PET-OMAD-S (machine-learned potential) run on indium scandium gallium nitride (In2Sc3GaN6) (#6) finished: formation energy = -0.98 eV atom⁻¹
EAM (force field) run on CoPt3Al12 intermetallic (#123) finished: atomic volume = 15.3 Å^3/atom
LDA run on SbGaCl6 (#148) finished: harmonic average of the effective mass of holes over crystal directions = 1.553 m0
HSE06 run on DyPo (#166) finished: max. atomic spin moment ms = 4.146 Bohr magnetons
r2SCAN run on V6RuPd intermetallic (#200) finished: atomic volume = 13.5 Å^3/atom
LDA run on TiSiGe (#43) finished: atomic volume = 14.3 Å^3/atom
PBEsol run on GeSc2HfO6 (#187), on the lattice of CdSc2HfO6 finished: calculated band gap Eg = 0.00 eV
r²SCAN+rVV10 run on NiPS3 (#12) finished: ⟨d⟩ from the Ni site to its 6 NNs = 2.445 angstrom
PBEsol run on rubidium copper iron telluride (RbCuFeTe2) (#119) (remark: not the ground state) finished: DOS near EF (about ±0.2 eV) = 0.735 states/eV per atom, spin polarization ratio near the Fermi energy = -55.92 %, max. atomic spin moment ms = 2.884 Bohr magnetons
HSE06 run on PtPd2Zn6 intermetallic (#12), -0.75% biaxial strain in the (001) plane finished: DOS near EF (about ±0.2 eV) = 0.212 states/eV per atom, energy relative to the unstrained structure = 0.757 meV per atom, ⟨σ∥⟩ (tension positive) = -0.948 GPa
HSE06 run on scandium niobium boride (Sc2NbB6) (#191) finished: calculated band gap Eg = 0.00 eV
r2SCAN run on lead lanthanum aluminum sulfide (PbLaAlS4) (#11) finished: harmonic average of the effective mass of holes over crystal directions = 0.894 m0
optPBE-vdW run on Ti4ZrTe10 (P-3m1) finished: DOS near EF (about ±0.4 eV) = 0.540 states/eV per atom
HSE06 run on barium calcium manganese oxide (BaCaMnO4) (#107), +1.5% uniaxial strain along [001] finished: atomic volume = 13.3 Å^3/atom
PBEsol run on CdSnZn2Te4 (Ama2) finished: calculated density = 5.514 g/cm³, nearest-neighbor distance averaged over all atoms = 2.704 angstrom, a = 9.235 angstrom, b-axis lattice constant = 8.966 angstrom, c = 12.69 angstrom
mBEEF run on C24H14N2O2S2 (#14) finished: calculated band gap Eg = 1.20 eV [measured: C24H14N2O2S2 (P21/c): optical gap 1.8 eV (film, UV-Vis absorption)]